Computed values

At the MACE-MPA-0 (machine-learned potential) level, MoNi (#123) shows a softest optical mode frequency at q = 0 (negative if unstable) of 66.77 cm-1.

According to PBEsol, Ga2InO6Sc (#156) (at 4 GPa) has a (V − V0)/V0 of -2.124 %.

At the PBEsol level, CoFeMnPt (#99) (-1.5% uniaxial deformation along [001]) (remark: doubtful) shows a spin polarization near EF of -44.16 %.

At the GFN1-xTB (tight binding) level, ordered In0.5Ga0.5P0.5As0.5 (#156) (under biaxial strain of -0.8% in the (0001) plane) shows a softest optical mode frequency at q = 0 (negative if unstable) of 37.37 cm-1.

According to PET-MAD-S 1.6 (machine-learned potential), ordered Sn0.75Ge0.25O2 (#65) (-3% uniaxial deformation along [001]) has a volume per atom of 11 Å³/atom.

At the r2SCAN level, ordered In0.25Al0.75N (#8) shows an electron effective mass m* of 0.26 m_e.

According to r2SCAN, SeSnTeZn (#123) has an average DOS within approximately ±0.2 eV of the Fermi level of 0.261 states/eV per atom and an average vF of 7.760 10⁵ m/s.

At the PET-OMat-S (machine-learned potential) level, AlMo6Pt (#200) (remark: without LO-TO splitting) shows an ω_max(Γ) of 332 cm-1.

At the Buckingham (force field) level, O2Ti (#29) (at 6 GPa) shows a volume per atom of 10 Å³/atom. Experimentally, O2Ti (P42/mnm) at ambient pressure has a volume of 10.41 Å³/atom (diffraction).

At the LDA level, Co2Nb (#181) (at 4.5 GPa) shows an average DOS within approximately ±0.2 eV of the Fermi level of 1.255 states/eV per atom, a spin polarization near EF of -19.22 % and a largest local spin magnetic moment μ_spin of 0.137 μB.

According to PBE, wurtzite TeZn (#186) has a lattice constant a of 4.362 Å, a cell length c of 7.179 Å, a volumetric mass density of 5.419 g/cc and a mean nearest-neighbor separation of 2.676 Å. Measurements on it find a = 4.27, c = 6.99 Å (diffraction). Measurements on TeZn (F-43m) find a density of 5.72 g/cm³.

According to MS2, O2Zr (#137) has a theoretical lowest direct band-gap energy E_dir of 4.519 eV. Experimentally, O2Zr (tetragonal, P42/nmc) has a smallest direct gap of 5.87 eV (film, nanostructure, 5 nm layers in Al2O3 nanolaminate, Al2O3 absorption subtracted, optical transmission and reflection).

According to TPSS, Sr2PbTiO6 (P4/mmm) has a formation energy per atom of -2.4 eV atom⁻¹.

According to PBE, zinc-blende CdSe (F-43m) has a reciprocal of the direction-averaged inverse hole effective mass of 0.150 m_e. In the lab, CdSe (P63mc) shows a hole mass of 0.6 m_e (density-of-states).

According to rev-vdW-DF2, WS3 (Pm-3m) (at 3 GPa) has a volume per atom of 25 Å³/atom.

At the PBE level, Ba2LaNbO6 (C2/m) (-1% biaxial strain in the (100) plane) shows a volume per atom of 16 Å³/atom. Experimentally, unstrained Ba2LaNbO6 (C2/m) has a volume of 15.61 Å³/atom (300 K, diffraction).

At the PBEsol level, Fe2MnNi5 (#21) shows a longest Mn–X distance (X = first-shell neighbor) of 2.545 Å.

At the MACE-MPA-0 (machine-learned potential) level, ordered Sc0.25In0.25Ga0.5N (#6) (+4.5% uniaxial deformation along [100]) shows a volume per atom of 14 Å³/atom.

At the PW91 level, MgHg3Zn2S6 (P3m1) shows an electron effective mass m* of 0.07 m_e.

According to HSE06@PBE, CdMg3Te6Zn2 (#156) has a theoretical bandgap energy of 1.8 eV.

According to HSE06@PBE, GeIn4O8 (#12) has a theoretical lowest direct band-gap energy E_dir of 2.840 eV.

At the PET-OMAD-S+D3(BJ) (machine-learned potential) level, AlN (remark: without LO-TO splitting) shows an ω_max(Γ) of 727 cm-1. When AlN (F-43m) is measured, the highest zone-centre phonon is 646 cm⁻¹ (film, infrared spectroscopic ellipsometry).

According to PBE, Mo3Nb3Ti2 (#25) has a volume per atom of 17 Å³/atom.

According to HSE06@PBE, theta-Al2O3 (under biaxial strain of -1% in the (001) plane) has a theoretical bandgap energy of 6.6 eV. As measured, unstrained Al2O3 (θ, C2/m) has a band gap of 7.4 eV.

At the PET-MAD-S 1.6 (machine-learned potential) level, HfZr2TiN4 (Pmm2) (+1.5% uniaxial strain along [100], other dimensions held) shows an energy difference ΔE with respect to the unstrained lattice of 2.996 meV atom⁻¹ and a σ (uniaxial, tension positive) of 5.515 GPa.

At the PET-MAD-S 1.6 (machine-learned potential) level, TaW (Cmmm) shows a softest optical mode frequency at q = 0 (negative if unstable) of 123.3 cm-1.

At the PBE+U level, CoO9Ru2Sr3 (#2) shows a lattice constant a of 5.696 Å, a lattice parameter b of 5.701 Å and a cell length c of 13.67 Å.

According to revPBE, SnSi3 (P3m1) (+1.6% biaxial strain in the (0001) plane, other dimensions held) has an energy difference ΔE with respect to the unstrained lattice of 6.039 meV atom⁻¹ and an average in-plane stress (tensile positive) of 2.413 GPa.

At the PBE level, AlB2-type CrB2 (P6/mmm) (at 16 GPa) shows a magnetization M of 0.3 μ_B/atom.

According to PBE, CaCo4O8 (#166) (-1% uniaxial deformation along [0001]) (remark: doubtful) has an average DOS within approximately ±0.4 eV of the Fermi level of 0.553 states/eV per atom.

At the PBE+D3(BJ) level, Sb2Se2Te (R-3m) (remark: without LO-TO splitting) shows an ω_max(Γ) of 193 cm-1.

At the PBE level, willemite-II N4Si3 (#220) (+1.5% uniaxial deformation along [001]) shows a volume per atom of 10 Å³/atom. Measurements on unstrained N4Si3 (P63/m) find a volume of 10.39 Å³/atom (150 K, diffraction).